First-principles data

Formula, Symmetry, System, Method, Remark, Result, experiment
zinc blende GaAs, -, -, "r2SCAN, on the structure from r2SCAN, of the electrons alone, at long wavelengths", -, n_r2SCAN 3.416; optical birefringence from the r2SCAN functional 0.000, "refractive index = 3.4 (zincblende, 300 K)"
HoCrO4Br, C2/m, -, r2SCAN+U, -, volume 16.3 Å3/atom, -
Ga2Sc6N, "Fm-3m, no. 225", -, r2SCAN, -, "lowest plasma energy Ep over electric-field directions 2.61 eV; plasma frequency anisotropy ωp,mid/ωp,max along the principal axes 1; solar absorptance αs (flat surface) 49 %; T_vis (daylight, 10 nm thick film) 34 %; plasmonic FOM (−Re ε/Im ε) at 633 nm 0.23; optical reflectance for 633 nm light 56 %", -
monticellite (CaMgSiO4), Pnma, temperature: 300, PBEsol, -, κL along the c axis at 300 K from the phonon BTE with PBEsol 7.33 W m-1 K-1, "thermal conductivity = 3.31 W/(m K) (polycrystal, 98.3% dense, 308 K, steady state on a machined disk)"
Bi4As3S, "Pm, no. 6", -, PBEsol, -, net magnetic moment μ 0.00 μB per atom, -
Zn2SrAs2, "P-3m1, no. 164", -, DD-RSH-CAM with spin-orbit coupling, -, computed band gap 1.22 eV, -
pyrite-type GeN2, -, -, r2SCAN+rVV10, -, volume 8.5 Å3/atom, -
Na3SbO4, "P2/c, no. 13", -, r2SCAN, -, formation energy per atom -1.84 eV/atom, Na3SbO4 (phase not stated): formation enthalpy = -352 kcal/mol (298 K)
V3N2, "Pmn21, no. 31", -, PBEsol, -, bulk modulus K 296 GPa, -
Mg3Se2S, "Cmc21, no. 36", -, HSE06, -, electronic contribution to the dielectric constant 4.05; min ω_opt(Γ) 67 cm^-1; wavenumber of the highest vibrational mode at the Brillouin zone center with TO–LO splitting 389 cm^-1, -
Sn9Mg2O13, "C2/m, no. 12", -, r2SCAN, -, difference in %R between polarizations (λ = 633 nm) 54 points; average interband ε2 from 800 to 2500 nm 1.1; spectrally averaged (700–1350 nm) volume-normalised absorption of a small nanosphere in water 4.3 μm² per μm³; spectrally averaged (400–700 nm) volume-normalised absorption of a small nanosphere in water 22.8 μm² per μm³, -
B20 RuSi, -, -, r2SCAN0, -, electronic contribution to the dielectric constant 17.35; min ω_opt(Γ) 182 cm^-1; wavenumber of the highest vibrational mode at the Brillouin zone center with TO–LO splitting 521 cm^-1, -
CuCaSrO3, "Imm2, no. 44", -, r2SCAN+U, -, theoretical density 4.91 g/cm³; energy above the lowest-energy combination of other phases 21 meV/atom, -
Ti4C3, "C2/m, no. 12", -, r2SCAN, -, spin polarization of the current (negative for minority spin) 0.00 %; minimum plasma frequency over all directions 2.77 eV; plasma frequency maximized over polarization directions 3.57 eV; ρλ product 17.8 10⁻¹⁶ Ω m²; minimum ρλ over the transport axes 14.2 10⁻¹⁶ Ω m²; resistivity scaling figure of merit ρ0 × λ (worst axis) 23.5 10⁻¹⁶ Ω m², -
SrGeSe2, "Pmc21, no. 26", -, r2SCAN+rVV10, -, "lattice thermal conductivity along the a axis at 300 K from the Boltzmann transport equation with r2SCAN 3.02 W m-1 K-1; BTE-calculated b-direction phonon thermal conductivity κph at 300 K in r2SCAN 2.28 W m-1 K-1; r2SCAN BTE lattice thermal conductivity along c at 300 K 1.57 W m-1 K-1; phonon mean-free-path at a normalised accumulated thermal conductivity of 0.5 at 300 K (Peierls–Boltzmann equation, r²SCAN) 12.2 nm; average lattice thermal conductivity κL at 300 K without isotope scattering (Boltzmann transport equation, r2SCAN) 2.33 W m-1 K-1; 4-phonon to total scattering rate ratio for heat-carrying modes (phonon BTE, r2SCAN, 300 K) 7.1 %", -
CuSc2Se, "Pnma, no. 62", -, r2SCAN, the magnetic order is undecided, net magnetic moment μ 0.08 μB per atom, -
Fe10Er9Ge10, "Immm, no. 71", -, r2SCAN, -, formation energy per atom -0.57 eV/atom, -
LiGaO2, Pna21, -, a fit to the RPA's screening (on r2SCAN's bands), -, inverse screening length 1.37 Å⁻¹, -
PbMg2SiP4, "I-4, no. 82", -, r2SCAN, -, r2SCAN-calculated ε_inf 9.44, -
double perovskite In2MnNiO6, -, "gap: G0W0, wavelength: 248, period: 100, width: 30, height: 150", "Meep, on r2SCAN+U with the gap of VASP's G0W0 from r2SCAN", -, wire-grid polarization extinction ratio (PER) at 248 nm 23.5 dB; transmittance of the wire-grid polarizer at 248 nm 49 %, -
CoAsS, P213, -, "PBEsol, with HSE06's band energies", -, ambipolar carrier mobility 55 cm² V⁻¹ s⁻¹, -
IrMgBr6, "C2, no. 5", -, r2SCAN, -, formation energy per atom -0.83 eV/atom, -
La2SiN3, "C2/m, no. 12", -, r2SCAN, -, volume 17.1 Å3/atom, -
orthorhombic InS, Pnnm, -, HSE06+D3, -, computed smallest valence-to-conduction band separation at the same k-point 2.37 eV; theoretical density 5.38 g/cm³; energy above the lowest-energy combination of other phases -37 meV/atom, "smallest direct gap = 2.58 eV (orthorhombic, single crystal, 10 K, optical absorption), density = 5.18 g/cm³"